{"formula": "Sc2AsS", "sg": "P63/mmc", "xc": "DFT-r2SCAN", "density [g/cm³]": 4.24, "energy above competing phases [meV/atom]": 37, "cohesive energy [eV/atom]": 5.31, "states at Fermi level [per eV per atom]": 0.55}
{"formula": "Hf6C5N", "sg": "C2/m", "case": "dilute Fe solute", "xc": "DFT-r2SCAN", "heat of solution of Fe [eV]": 2.72, "heat of solution of Fe at saturation [eV]": 2.72, "change of volume by one atom of Fe [Å³]": -2.5}
{"formula": "SmAgO2", "sg": "R-3m", "xc": "DFT-HSE06", "density [g/cm³]": 6.78, "energy above competing phases [meV/atom]": -15}
{"formula": "vysotskite (PdS)", "sg": "P42/m", "xc": "r²SCAN+rVV10", "bulk modulus [GPa]": 131}
{"formula": "thallium tetrafluoroborate", "sg": "Pnma", "lab value": "volume = 16.96 Å³/atom (diffraction)", "xc": "r²SCAN+rVV10", "volume [Å³/atom]": 14.7}
{"formula": "α-cristobalite SiO2", "sg": "P41212", "case": "(101) surface", "lab value": "SiO2 (amorphous): mean surface energy = 0.259 J/m² (296 K, surface in air, HF solution calorimetry)", "xc": "DFT-r2SCAN", "surface energy [J/m2]": 1.19}
{"formula": "silicon pyrophosphate", "sg": "P63/m", "case": "chlorine interstitial (Cl_{i})", "xc": "r²SCAN, against HSE06's band edges", "defect's donor level, below the conduction-band bottom [eV]": 6.60, "defect's acceptor level, above the valence-band top [eV]": 3.62, "defect's deepest level, from the nearer band edge [eV]": 3.62}
{"formula": "Sc3ReO", "sg": "Cmcm", "xc": "DFT-r2SCAN", "formation energy [eV/atom]": -1.31}
{"formula": "(11-20)-oriented Y2Ge surface", "sg": "P-62m", "xc": "DFT-r2SCAN", "surface energy [J/m2]": 1.15}
{"formula": "CeNb2N4", "sg": "Pnma", "xc": "DFT-r2SCAN", "volume [Å³/atom]": 12.1}
{"formula": "GaAl3P4", "sg": "P-43m", "xc": "DFT-r2SCAN", "bulk modulus [GPa]": 90}
{"formula": "Cd4Se3S", "sg": "Pmn21", "case": "nitrogen on the sulfur site (N_{S})", "xc": "the study of a defect (r²SCAN+rVV10, against HSE06's band edges)", "defect's formation energy in mid-gap, under the growth that favours it [eV]": 2.83}
{"formula": "(110)-oriented Ga35RuN36 surface", "sg": "Cm", "xc": "DFT-r2SCAN", "surface energy [J/m2]": 1.72}
{"formula": "Cs4SrH6", "sg": "R-3c", "case": "(01-12) surface", "xc": "DFT-r2SCAN", "surface energy [J/m2]": 0.23}
{"formula": "Ac2Ru", "sg": "Pnma", "xc": "DFT-r2SCAN", "volume [Å³/atom]": 36.3}
{"formula": "Sr8Ca15ZnSb16", "sg": "Cm", "case": "no spin", "xc": "HSEsol", "volume [Å³/atom]": 35.1}